With GGA-PBEsol, we obtain for Ta₃WMo₂(110) surface (space group P4/mmm) (thickness t = 6.8 Å) a surface energy γ of 3.14 J/m^2.
With HSE, we obtain for orthorhombic antiperovskite Ba₃GeO(100) surface (thickness t = 11.3 Å) (remark: doubtful: it includes the strain energy of another functional's geometry) a surface energy γ of 0.43 J/m^2.
With HISS+SOC, we obtain for Lu₂SnTe (space group I-42d) a theoretical band gap of 0.93 eV.
With PET-MAD-S 1.6 (machine-learned potential), we obtain for Cu₃VS₂Te₂ (space group Cmm2) a cell volume per atom of 22.5 A^3/atom.
Calculations on MoPt₂Si₂Ge (space group Pmc2₁) with SevenNet-0 (machine-learned potential) (remark: without LO-TO splitting) yield a top zone-centre optical mode of 360 cm^-1.
Calculations on ordered In₀.₅Ga₀.₅BAs₂ (space group P1) with SevenNet-0 (machine-learned potential) (remark: without LO-TO splitting) yield a top zone-centre optical mode of 604 cm^-1.
Calculations on a P_{O} center (3-fold site) in AgGaO₂ (space group Pna2₁) (substituted fraction x = 1/16) with HISS yield a theoretical largest spacing between adjacent energy levels near the Fermi level of 1.494 eV, a theoretical energy gap between occupied and unoccupied states of 1.494 eV, a net spin magnetization integrated over the cell of 1 μ_B and a maximum spin magnetic moment on a single atom of 0.348 μ_B. Measurements on undoped AgGaO2 (Pna21) find a band gap of 2.19 eV (powder).
Calculations on Cs2TaBr4I2 (space group I4/mmm) with vdW-DF2 yield a formation energy from the elements of -1.68 eV/atom.
With SOGGA, we obtain for Ru₅Rh(11-20) surface (space group P-6m2) (thickness t = 4.0 Å) a vacuum work function of 4.49 eV.
With r²SCAN, we obtain for a Sb_{S} center (site 3 of 4) in Pb₄Sn₃S₄Se₃ (space group Cm) (substituted fraction x = 1/12) (remark: doubtful: it includes the strain energy of another functional's geometry) a substitutional energy of 1.97 eV.
With PET-OMat-S (machine-learned potential), we obtain for a neutral Y vacancy (next to 3 As, 1 Ge and 2 S) in Y8GeAs4S3 (space group R-3m) (32-atom cell, from the pure elements) a formation energy E_f of 3.95 eV.
With EAM (force field), we obtain for AgCu2Al2 (space group P4/mbm) a cell volume per atom of 15.5 A^3/atom.
Calculations on Co₂Pt₃Ni(0001) surface (space group P-3m1) (thickness t = 6.4 Å) with PBEsol+DMFT yield a largest long-lived d-shell local moment in the paramagnetic state of 1.759 μ_B and an instantaneous d-shell moment (maximum over sites) of 1.973 μ_B.
With r²SCAN, we obtain for a neutral Al_{Co} center (next to 4 Al, 4 Co, 2 Ni and 2 Rh) in RhCo₆Ni₂Al₃ (space group Fmmm) (periodic cell with 36 atoms) (remark: doubtful: the cells may differ in a second way, such as a distortion that only some of them made, so their differences needn't come from the stated change) an avg. 1NN radial relaxation around the defect (+ outward, − inward) of 0.022 angstrom and a maximum host-atom displacement Δr_max of 0.297 angstrom.
With GGA-PBEsol, we obtain for YbRu₂Si₂(100) surface (space group I4/mmm) (thickness t = 8.3 Å) a near-Fermi-level density of states (DOS, window half-width ≈ 0.2 eV) of 1.894 states/eV per atom.
Calculations on the (010) surface of SrSiO3 (space group Pna21) (22.5 Å film) with r²SCAN yield an ionization energy of 5.68 eV.